First-principles data

hexagonal Y₂CuAs₂ (P6₃/mmc, hexagonal) by DFT-HSE06 -> density of states within about 0.4 eV of the Fermi level 0.276 states/eV per atom
tetragonal ruthenium monosulfide (RuS) (P4/nmm, tetragonal), two-dimensional crystal, 1L by DFT (LDA) -> work function 4.96 eV
hexagonal MgCuP (P6₃mc, hexagonal) by AM05 (remark: doubtful) -> electron effective mass 0.33 electron masses
orthorhombic TaAuZn₂ (Cmmm, orthorhombic) by SevenNet-0 (machine-learned potential) -> volume 16.1 Å³ per atom
monoclinic PbBiO₂F (P2₁/m, monoclinic) by MS-B86bl (remark: doubtful: it includes the strain energy of another functional's geometry) -> formation energy -1.34 eV per atom
Ga7N4P3 (R3m) by BEEF-vdW -> computed gap between filled and empty levels 0.000 eV
Zr2Ta2WC5 (Cm), Al substituting for Zr (site 2 of 2), 1 in 6 by HSEsol -> density of states within about 0.4 eV of the Fermi level 0.211 states/eV per atom
monoclinic RbScCr₂O₈ (C2/m, monoclinic), neutral scandium monovacancy, supercell size: 48 atoms by HSE06+SOC (remark: doubtful: the cell, or its vacuum, may be too small for this result) -> computed widest gap near the Fermi level 2.262 eV, computed gap between filled and empty levels 0.400 eV, net spin moment of the cell 1 μB, largest spin moment on one atom 0.144 μB
trigonal La₃RhAl₃Ge₂ (P31m, trigonal), neutral germanium monovacancy, pure-element reservoirs, 27-atom supercell by DFT-r2SCAN -> formation energy 2.16 eV
monoclinic YNiZn₃ (P2₁/m, monoclinic), (001) facet, 13.0 Å thick layer by vdW-DF -> computed band gap 0.00 eV
monoclinic PbGeSe₃ (P2/m, monoclinic) by DFT (LDA) (remark: doubtful: it includes the strain energy of another functional's geometry) -> energy of mixing from Ge2Se3 and Pb2Se3 in the R-3m structure 40.16 meV/atom
AuInTe₂, neutral gold monovacancy in a sheet, supercell size: 32 atoms by DFT-HSE06 -> height between the outermost atoms 3.760 Å, mean outward shift of the defect site's first shell of neighbours -0.886 Å, largest shift of a host atom 0.900 Å
tetragonal WPt₆Cu (P4/mmm, tetragonal), platinum-site palladium (next to 4 Cu and 8 Pt), site fraction 1/24 by r2SCAN+rVV10 -> substitution energy 0.04 eV
β-HgS (F-43m), Ta substituting for Hg, 1 in 16 by DFT-r2SCAN (remark: doubtful: the moment doesn't fit the electron count, so bands are partly filled on this k-mesh) -> net spin moment of the cell 1.964 μB, largest spin moment on one atom 0.954 μB
cubic ZrNiCuAl (F4̄3m, cubic), (110) facet, 4.3 Å thick layer by DFT-HSE06 -> ionization energy 4.08 eV
cubic thorium disulfide (ThS₂) (Fm3̄m, cubic), neutral thorium monovacancy, supercell size: 48 atoms by revPBE0 -> computed widest gap near the Fermi level 2.150 eV, net spin moment of the cell 4 μB, largest spin moment on one atom 0.272 μB
tetragonal In₂PbF₄ (I4/mmm, tetragonal), two-dimensional crystal, 4-layer by DFT-HSE06 -> ionization energy 4.76 eV
tetragonal RhCo (P4mm, tetragonal) by DFT-PBEsol -> lattice constant a 2.614 Å, lattice constant c 10.60 Å, density 11.13 g/cm³, mean distance to the nearest neighbour 2.511 Å, shortest distance between two atoms 2.420 Å
NbMo3S4Se4 (Cm), sheet, 2 layers by BEEF-vdW -> density of states within about 0.2 eV of the Fermi level 0.342 states/eV per atom
tetragonal Pt₅Al (P4/mmm, tetragonal), (101) facet, 10.8 Å thick layer by r2SCAN+rVV10+SOC (remark: doubtful: it includes the strain energy of another functional's geometry) -> surface energy 2.10 J/m²
L12 AuCu₃ (Pm3̄m, cubic), copper-site gallium, site fraction 1/24 by DFT (LDA) (remark: doubtful) -> density of states within about 0.4 eV of the Fermi level 0.277 states/eV per atom
tetragonal RuNi₄Al₅ (P4/m, tetragonal) by DFT-r2SCAN -> density of states within about 0.4 eV of the Fermi level 0.442 states/eV per atom
monoclinic ordered Sn₀.₄Ge₀.₃Si₀.₃ (Cm, monoclinic), neutral silicon monovacancy (site 1 of 3), supercell size: 30 atoms by DFT-HSE06 -> computed gap between filled and empty levels 0.000 eV
orthorhombic copper germanium sulfide (Cu₂GeS₃) (Cmc2₁, orthorhombic), germanium-site indium, site fraction 1/6 by r2SCAN+D3(BJ) -> computed widest gap near the Fermi level 0.584 eV, computed gap between filled and empty levels 0.000 eV; vs measured: undoped Cu2GeS3 (Cc): band gap 1.59 eV (exciton photoluminescence)